First-principles data

Formula; Space group; Case; Functional; Remark; Result; experimental value
B2 rhodium aluminide; -; -; TM; -; electronic density of states near the Fermi level (within about 0.4 eV) 0.325 states/eV per atom; -
tetragonal scheelite bismuth vanadate; -; point defect Ag_Bi, 1 out of 4; BEEF-vdW; -; energy of substitution 5.0 eV; -
(110) cubic Rh2CoAl surface; Fm-3m, No. 225; 6.3 Å slab; PBEsol+SOC; -; magnetic moment 0.7 μ_B/atom; -
monoclinic Pb12S10TeSe; C2/m, No. 12; -; PET-OMAD-S (machine-learned potential); -; bulk modulus 51 GPa; -
triclinic ordered Ta0.5Nb0.5As0.5P0.5; P1, No. 1; point defect Ge_P (next to 2 Nb and 4 Ta), 1 out of 12; PET-MAD-S 1.6 (machine-learned potential); -; energy of substitution 1.4 eV; -
Cu3PS4; I-42m; As substituting for P, 1 in 4; DFT (LDA); doubtful: it includes the strain energy of another functional's geometry; energy of substitution 0.8 eV; -
tetradymite-type Bi2Te2Se; R-3m; Mg substituting for Bi, 1 in 14; vdW-DF-cx; doubtful: it includes the strain energy of another functional's geometry; energy of substitution -0.8 eV; -
tetragonal Ag2ZnSnS4 (silver zinc tin sulfide); I-42m, No. 121; point defect As_Sn, 1 out of 4; r2SCAN+rVV10+SOC; -; energy of substitution 1.9 eV; -
trigonal ordered Cs0.5Rb0.5CdP; P-3m1, No. 164; point defect Ge_P, 1 out of 8; DFT (r2SCAN); -; energy of substitution 1.6 eV; -
cubic Pt3RhAl4; Im-3m, No. 229; -; MACE-MPA-0 (machine-learned potential); doubtful: the cell and its end members may not have kept one structure; formation energy referenced to the Pm-3m phases of RhAl and PtAl 5.835 meV atom⁻¹; -
(110) tetragonal Pd2Au2Al surface; I4/mmm, No. 139; 8.2 Å slab; mBEEF; -; electronic density of states near the Fermi level (within about 0.2 eV) 0.264 states/eV per atom; -
rhombohedral ordered W1.5Mo1.5Al; R32, No. 155; neutral point defect V_Mo, supercell of 32 atoms; DFT (r2SCAN); -; electronic density of states near the Fermi level (within about 0.4 eV) 0.470 states/eV per atom; -
tetragonal Ta4W; I4/m, No. 87; -; DFT (LDA); -; electronic density of states near the Fermi level (within about 0.2 eV) 1.077 states/eV per atom; -
tetragonal YCo2Si2; I4/mmm, No. 139; neutral point defect V_Co, pure-element reservoirs, 25-atom supercell; DFT (LDA); doubtful: it includes the strain energy of another functional's geometry; formation energy 1.9 eV; -
Ti3NbN; R-3m; W substituting for Nb, 1 in 7; MS-B86bl; -; electronic density of states near the Fermi level (within about 0.4 eV) 0.617 states/eV per atom; -
orthorhombic Zr3HfTi2GeSi2; Amm2, No. 38; -; PET-MAD-S 1.6 (machine-learned potential); -; volume per atom 19 Å³/atom; -
hexagonal TiNbAlN; P-6m2, No. 187; -; DFT (LDA); -; electronic density of states near the Fermi level (within about 0.4 eV) 0.460 states/eV per atom; -
tetragonal Ba2GeO4 (barium orthogermanate); I4/mmm, No. 139; (001) face, 12.9 Å slab; WC; -; ionisation energy 2.6 eV; -
CaTiO3; R-3; neutral O interstitial, 40-atom cell; rSCAN; -; "calculated widest gap in the density of states around E_F 3.657 eV; calculated HOMO-LUMO gap 3.657 eV"; undoped CaTiO3 (perovskite): band gap 3.5 eV (approximate value)
Al2GaB3N6; P31m; neutral Ga-on-Al antisite, 36-atom cell; DFT (r2SCAN); -; "calculated widest gap in the density of states around E_F 4.520 eV; calculated HOMO-LUMO gap 4.520 eV"; -
tetragonal MgTe (magnesium telluride); P42/mnm, No. 136; -; DFT (PBEsol); -; volume per atom 35 Å³/atom; MgTe (P63mc): volume 33.00 Å³/atom (diffraction)
tetragonal MnIrPtGa; I-4m2, No. 119; neutral point defect V_Ga, supercell of 32 atoms; PBEsol+DMFT; -; "largest long-lived d-shell local moment in the paramagnetic state 3.773 Bohr magnetons; maximum instantaneous local moment of a d shell 3.907 Bohr magnetons"; -
cubic IrRhZnGa; F-43m, No. 216; -; r2SCAN+SOC; -; "electronic density of states near the Fermi level (within about 0.2 eV) 0.244 states/eV per atom; mean carrier speed at the Fermi energy 8.904 10⁵ m/s"; -
WCr; -; (001)-oriented film, thickness ≈ 13 Å, indexed as {110} in the underlying cubic cell, V substituted for the outermost Cr; DFT (PBEsol); -; electronic density of states near the Fermi level (within about 0.2 eV) 0.830 states/eV per atom; -